DFT results

compound  symmetry  system  functional  remark  result  lab value
wurtzite CdSe  -  (11-20) biaxial strain, ε = +0.8%  r²SCAN  -  unit cell dimension a 4.360 Å; c-axis length 7.141 Å; D_calc 5.453 g/cm³; mean nearest-neighbour distance 2.662 Å; distance from cadmium to the closest atom in its first coordination shell 2.662 Å; longest Cd–neighbour distance in the first coordination sphere 2.671 Å  unstrained CdSe (P63mc): a = 6.05 Å; unstrained CdSe (cadmoselite, wurtzite type, P63mc): density = 5.66 g/cm³ (X-ray density)
Sc4InGa  Amm2  -  r²SCAN  -  unit cell dimension a 6.205 Å; lattice constant b 4.932 Å; c-axis length 8.522 Å; D_calc 4.640 g/cm³; mean nearest-neighbour distance 2.912 Å; average bond length from Ga to its 11 closest atoms 3.100 Å  -
AsBiSe  C2/m  -  r2SCAN+D3(BJ)  -  unit cell dimension a 5.751 Å; lattice constant b 5.662 Å; c-axis length 10.12 Å; D_calc 7.314 g/cm³; mean nearest-neighbour distance 2.670 Å; lattice parameter β (conventional cell) 90.25 deg  -
TlCu2InCl6  R-3  at 1 GPa  HSE  -  unit cell dimension a 6.768 Å; c-axis length 20.48 Å; D_calc 4.040 g/cm³; mean nearest-neighbour distance 2.368 Å; distance from thallium to the closest atom in its first coordination shell 3.165 Å; longest Tl–neighbour distance in the first coordination sphere 3.165 Å  -
Cs₃Au₂Br (cesium gold bromide)  Immm  P = 2 GPa  r²SCAN  -  unit cell dimension a 4.847 Å; lattice constant b 6.965 Å; c-axis length 15.02 Å; D_calc 5.713 g/cm³; mean nearest-neighbour distance 3.479 Å; distance from bromine to the closest atom in its first coordination shell 3.482 Å  -
Nb5Fe  P4/mmm  -  r²SCAN  -  unit cell dimension a 3.240 Å; c-axis length 9.694 Å; D_calc 8.493 g/cm³; mean nearest-neighbour distance 2.782 Å; average bond length from Fe to its 8 closest atoms 2.735 Å  -
Nb-Ru-Cu compound NbRuCu₄  F-43m  -  r²SCAN  -  unit cell dimension a 6.714 Å; D_calc 9.834 g/cm³; mean nearest-neighbour distance 2.506 Å  -
Ag2CdSiS2Se2  Fmm2  -  HSE  -  unit cell dimension a 7.959 Å; lattice constant b 8.170 Å; c-axis length 11.88 Å; D_calc 4.972 g/cm³; mean nearest-neighbour distance 2.337 Å  -
KRbH2F4  I422  at 4 GPa  r²SCAN  -  unit cell dimension a 5.564 Å; c-axis length 6.716 Å; D_calc 3.236 g/cm³; mean nearest-neighbour distance 1.528 Å; distance from hydrogen to the closest atom in its first coordination shell 1.132 Å; longest H–neighbour distance in the first coordination sphere 1.132 Å  -
ZrTiSnSe₆ (zirconium titanium tin selenide)  P3m1  ε_[0001] = +1%, uniaxial  HSE06+D3  -  unit cell dimension a 3.716 Å; c-axis length 18.99 Å; D_calc 5.350 g/cm³; mean nearest-neighbour distance 2.643 Å; distance from selenium to the closest atom in its first coordination shell 2.583 Å; longest Se–neighbour distance in the first coordination sphere 2.674 Å  -
CaZnSi (calcium zinc silicide)  Cmcm  -  r²SCAN  -  unit cell dimension a 4.191 Å; lattice constant b 7.265 Å; c-axis length 8.295 Å; D_calc 3.512 g/cm³; mean nearest-neighbour distance 2.675 Å; average bond length from Zn to its 3 closest atoms 2.421 Å  -
Mo-Ru-Ni compound MoRu₂Ni  P-6m2  P = 4.5 GPa  r²SCAN  -  unit cell dimension a 2.703 Å; c-axis length 8.352 Å; D_calc 11.21 g/cm³; mean nearest-neighbour distance 2.574 Å; distance from ruthenium to the closest atom in its first coordination shell 2.541 Å; longest Ru–neighbour distance in the first coordination sphere 2.703 Å  -
Ba₆S₅Te  C2/m  -  r²SCAN  -  unit cell dimension a 8.011 Å; lattice constant b 13.87 Å; c-axis length 8.000 Å; D_calc 4.409 g/cm³; mean nearest-neighbour distance 3.185 Å; lattice parameter β (conventional cell) 109.5 deg  -
AlAsInP  R3m  (0001) biaxial strain, ε = +3%  r²SCAN  -  unit cell dimension a 4.219 Å; c-axis length 19.72 Å; D_calc 4.060 g/cm³; mean nearest-neighbour distance 2.458 Å; distance from indium to the closest atom in its first coordination shell 2.577 Å; longest In–neighbour distance in the first coordination sphere 2.649 Å  -
α-B  R-3m  at 5 GPa  r²SCAN  -  unit cell dimension a 4.862 Å; c-axis length 12.43 Å; D_calc 2.539 g/cm³; mean nearest-neighbour distance 1.711 Å; distance from boron to the closest atom in its first coordination shell 1.655 Å; longest B–neighbour distance in the first coordination sphere 1.989 Å  B (phase not stated) at ambient pressure: density = 2.34 g/cm³ (at STP); B (α-rhombohedral, R-3m) at ambient pressure: a = 4.908, c = 12.567 Å (hexagonal cell)
Ba₂MgCaSe₄ (barium magnesium calcium selenide)  P2/m  -  r²SCAN  -  unit cell dimension a 7.568 Å; lattice constant b 4.362 Å; c-axis length 7.606 Å; D_calc 4.593 g/cm³; mean nearest-neighbour distance 3.008 Å; lattice parameter β (conventional cell) 109.4 deg  -
Ca₅Se₄Te  Immm  -  r²SCAN  -  unit cell dimension a 4.253 Å; lattice constant b 6.044 Å; c-axis length 21.32 Å; D_calc 3.902 g/cm³; mean nearest-neighbour distance 2.970 Å; distance from tellurium to the closest atom in its first coordination shell 3.022 Å  -
thortveitite-type Ge₂O₇Sc₂  C2/m  (100) biaxial strain, ε = -1.5%  HSE  -  unit cell dimension a 6.624 Å; lattice constant b 8.589 Å; c-axis length 4.849 Å; D_calc 4.275 g/cm³; mean nearest-neighbour distance 1.798 Å; distance from germanium to the closest atom in its first coordination shell 1.720 Å  -
BaBi₂O₄ (barium bismuth oxide)  C2/m  P = 6 GPa  r2SCAN+D3(BJ)  -  unit cell dimension a 18.76 Å; lattice constant b 4.341 Å; c-axis length 5.748 Å; D_calc 8.788 g/cm³; mean nearest-neighbour distance 2.136 Å; distance from bismuth to the closest atom in its first coordination shell 2.011 Å  -
Cu₂O (copper oxide)  Pn-3m  ε_[111] = +2.25%, uniaxial  r²SCAN  -  unit cell dimension a 4.247 Å; D_calc 6.207 g/cm³; mean nearest-neighbour distance 1.839 Å; distance from copper to the closest atom in its first coordination shell 1.838 Å; longest Cu–neighbour distance in the first coordination sphere 1.843 Å; ⟨ε⊥⟩ -1.095 %  unstrained Cu2O (Cu2O type, Pn-3m): density = 6.1 g/cm³ (293 K, X-ray density); unstrained Cu2O (cubic, Pn-3m): a = 4.27 Å (300 K)
CGe₃Si₃Sn  P3m1  -  r²SCAN  -  unit cell dimension a 3.812 Å; c-axis length 12.65 Å; D_calc 4.516 g/cm³; mean nearest-neighbour distance 2.242 Å  -
hexagonal MoP  -  (11-20) biaxial strain, ε = +1%  r²SCAN  -  unit cell dimension a 3.255 Å; c-axis length 3.211 Å; D_calc 7.218 g/cm³; mean nearest-neighbour distance 2.462 Å; distance from phosphorus to the closest atom in its first coordination shell 2.462 Å; longest P–neighbour distance in the first coordination sphere 2.471 Å  unstrained MoP (P-6m2): density = 7.5 g/cm³; unstrained MoP (WC-type hexagonal, P-6m2): a = 3.226 Å (single crystal, 300 K, single-crystal X-ray diffraction)
Sc₂ZnO₄ (scandium zinc oxide)  R3m  P = 8 GPa  r²SCAN  -  unit cell dimension a 3.331 Å; c-axis length 25.54 Å; D_calc 4.452 g/cm³; mean nearest-neighbour distance 1.983 Å; distance from oxygen to the closest atom in its first coordination shell 1.923 Å; longest O–neighbour distance in the first coordination sphere 2.154 Å  -
InAl₂N₃ (indium aluminum nitride)  Imm2  (001) biaxial strain, ε = +1.2%  r²SCAN  -  unit cell dimension a 3.250 Å; lattice constant b 9.832 Å; c-axis length 4.515 Å; D_calc 4.852 g/cm³; mean nearest-neighbour distance 1.934 Å; distance from aluminum to the closest atom in its first coordination shell 1.889 Å  -
AsHgI₃Zn₂  Pm  (010) biaxial strain, ε = +2.4%  HSE  -  unit cell dimension a 7.399 Å; lattice constant b 4.453 Å; c-axis length 7.889 Å; D_calc 5.028 g/cm³; mean nearest-neighbour distance 2.572 Å; distance from mercury to the closest atom in its first coordination shell 2.509 Å  -
Sc₄S (scandium sulfide)  R-3m  -  r²SCAN  -  unit cell dimension a 3.434 Å; c-axis length 33.53 Å; D_calc 3.082 g/cm³; mean nearest-neighbour distance 2.855 Å; distance from scandium to the closest atom in its first coordination shell 2.552 Å; longest Sc–neighbour distance in the first coordination sphere 3.434 Å  -
Cd₄Mg₂STe₅  P3m1  -  r²SCAN  -  unit cell dimension a 4.524 Å; c-axis length 22.27 Å; D_calc 4.916 g/cm³; mean nearest-neighbour distance 2.748 Å  -
orthorhombic perovskite InO₃Y  -  P = 3 GPa  r²SCAN  -  unit cell dimension a 5.794 Å; lattice constant b 8.033 Å; c-axis length 5.457 Å; D_calc 6.584 g/cm³; mean nearest-neighbour distance 2.155 Å; distance from indium to the closest atom in its first coordination shell 2.123 Å  -
KTlPb₂Cl₆ (potassium thallium lead chloride)  R3  -  r²SCAN  -  unit cell dimension a 7.789 Å; c-axis length 19.12 Å; D_calc 4.318 g/cm³; mean nearest-neighbour distance 2.923 Å; distance from potassium to the closest atom in its first coordination shell 3.141 Å; longest K–neighbour distance in the first coordination sphere 3.233 Å  -
Cu3Au-type Pt₃Sn  -  (111) biaxial strain, ε = +1%  r²SCAN  -  unit cell dimension a 4.039 Å; D_calc 17.75 g/cm³; mean nearest-neighbour distance 2.837 Å; distance from platinum to the closest atom in its first coordination shell 2.837 Å; longest Pt–neighbour distance in the first coordination sphere 2.875 Å; strain perpendicular to the (111) plane -1.016 %  unstrained Pt3Sn (L1_2, Pm-3m): a = 4.01 Å (298 K)
FOSb  Pna2₁  -  r2SCAN+D3(BJ)  doubtful: two programs disagree under rVV10  unit cell dimension a 5.804 Å  -
PdNiO2  R-3m  +1% biaxial strain in the (0001) plane  r²SCAN  -  unit cell dimension a 2.887 Å; c-axis length 17.81 Å; D_calc 7.636 g/cm³; mean nearest-neighbour distance 1.946 Å; distance from nickel to the closest atom in its first coordination shell 1.929 Å; longest Ni–neighbour distance in the first coordination sphere 1.929 Å  -